Compound  Symmetry  Functional  V/N [Å³ per atom]  measured
Ir2MgSi2  I4/mmm  PBEsol  15.7  -
stannite-type CdCu2GeTe4  -  r2SCAN  28.6  -
NbCsSe3  Cmc2_1  r2SCAN+rVV10  30.2  -
tantalum pentoxide  Cmmm  r2SCAN  13.8  Ta2O5 (Pmmm): volume 12.73 Å³/atom (diffraction)